Computed values

Compound	Case	Theory	Calculated bandgap [eV]	measured
scheelite-type LuO4V	+0.75% shear strain between [001] and [100]	r2SCAN	2.90	unstrained LuO4V (I41/amd): band gap 3.87 eV (luminescence excitation spectra)